r²SCAN+DMFT at 600 K with a fixed double counting predicts that Th6MnTl2 [P-62m] (double counting: fixed, kelvin: 600) has a magnetic ions' share of the states at the poorer edge of the gap by DMFT, taken as 0 if there is no gap or a wide band sets it of 0.00 %.
DD-r²SCANH with spin-orbit coupling predicts that niobium dioxide [P21/c, No. 14] has an excess of the least direct gap over the band gap by DD-r2SCANH of 0.41 eV.
DFT (r2SCAN) predicts that ZnAgMg [Cmcm, No. 63] has a magnetic moment of 0.00 μB per atom.
DFT (r2SCAN) predicts that a neutral Se vacancy in HoAsSe [Pnma] (Se-rich) has a formation energy of 3.56 eV.
DFT (r2SCAN) gives GdP5 [P21/m, No. 11] an elongation of the equilibrium shape of 1.01, a flatness of the equilibrium shape of 1.262, a share of the equilibrium shape on its main form of face of 20 %, a mean surface energy of the equilibrium shape of 0.81 J/m², a formation energy of a 5 nm particle of -0.504 eV per atom and a sphericity of the equilibrium shape of 0.94.
r²SCAN+rVV10 gives Cu2TlTe2 [I4/mmm, No. 139] a bulk modulus of 40 GPa.
r²SCAN+rVV10 gives Zn2SrAs2 [P-3m1, No. 164] a theoretical band gap of 0.73 eV.
DFT (r2SCAN) gives IrRuNiBa3O9 [P-3m1, No. 164] a density of 7.44 g/cm³, an energy above competing phases of 12 meV/atom, a cohesive energy of 5.29 eV/atom and a states at Fermi level of 0.33 per eV per atom.
DFT (PBEsol) predicts that Ni2YGe3 [I4/mmm, No. 139] (compare: mixture) has a volume in PBEsol of 16.07 Å³ per atom and a formation energy in PBEsol of -0.646 eV per atom.
DFT (r2SCAN) predicts that the (010) surface of Ag2Zn2Al [C2/c] has a work function of 4.24 eV.
r²SCAN+rVV10 gives the point defect V_Te⁰ in chalcopyrite copper aluminum ditelluride a change of the net moment by a vacancy of 0.00 μB.
DFT (r2SCAN) gives Bi4ZnPu2 [P-4m2, No. 115] a largest atomic moment of 5.17 μB, a magnetisation of 0.00 T, a size of the spin polarisation at Fermi level of 0.00 % and a lead of parallel spins over the best other order of -42 meV per magnetic atom.
DFT (r2SCAN) predicts that La2LiS3 [Pnma, No. 62] has a formation energy of -2.23 eV per atom.
DFT (r2SCAN) predicts that SrIr2Ga3 [P6/mmm] has a mean surface energy of the equilibrium shape of 0.91 J/m², a flatness of the equilibrium shape of 1, an elongation of the equilibrium shape of 1.1, a sphericity of the equilibrium shape of 0.94 and a formation energy of a 5 nm particle of -0.346 eV per atom.
vdW-DF3-opt2 gives CdSb4Te7 [P-3m1, No. 164] a magnetic moment of 0.00 μB per atom.
DFT (r2SCAN) gives Mo2CuTmO8 [P2/c, No. 13] a volume of 11.8 Å³ per atom.
DFT (r2SCAN) gives Bi7CoAl8B16O48 [C2, No. 5] (remark: the magnetic order is undecided) a magnetic moment of 0.05 μB per atom.
r²SCAN+rVV10 predicts that the (11-22) surface of PaAu2 [P6/mmm] has a work function of 3.78 eV.
derived from HSE06, and from the study of self-trapping (r²SCAN, with the carrier's self-interaction removed), with any spin-orbit correction gives Mg3MoO6 [R-3] a theoretical band gap, with any spin-orbit shift, less the depth of the self-trapped hole's level of 1.51 eV.
r²SCAN+rVV10 predicts that AlGeO3 [P-31m] has a formation energy of -2.51 eV per atom.
HSEsol predicts that Sc2SiSe [I41/amd, No. 141] has a formation energy of -1.35 eV per atom.
r²SCAN+rVV10 gives a (101)-oriented In3Hg8K3 surface [Immm, No. 71] a surface energy of 0.48 J/m².
r²SCAN+rVV10 gives a (10-12)-oriented Sc4GeN3 surface [P63/mmc, No. 194] a surface energy of 2.06 J/m².
r²SCAN+rVV10 gives a (10-17)-oriented tetratin triphosphide surface [R-3m, No. 166] a surface energy of 0.60 J/m².
r²SCAN+rVV10 gives a (010)-oriented AlSbI6 surface [C2/m, No. 12] a surface energy of 0.13 J/m².
DFT (r2SCAN) gives a (10-10)-oriented Zr3N surface [P63/mmc, No. 194] a work function of 3.67 eV.
r²SCANh gives Be16Ge15SbAs32 [P-4, No. 81] a theoretical band gap of 0.00 eV.
DFT (r2SCAN) predicts that a (130)-oriented ZnTi4N2 surface [Cmcm, No. 63] has a surface energy of 1.91 J/m².
hybrid DFT (HSE06) predicts that Zn4CdS5 [P3m1, No. 156] has a theoretical band gap of 2.59 eV. Experiment gives Zn4CdS5 (alloy, F-43m) a band gap of 3.25 eV (film, 190 nm, optical absorption).
r²SCAN+rVV10 predicts that Ba6Al2O10 [I4/m, No. 87] has a magnetic moment of 0.00 μB per atom.
DFT (r2SCAN) predicts that TlCa3N [Pm-3m, No. 221] has a shear modulus of 38 GPa and a Young's modulus of 92 GPa.
r²SCAN+rVV10 gives a (13-1)-oriented Sn2AgAs3 surface [Cc, No. 9] a surface energy of 0.69 J/m².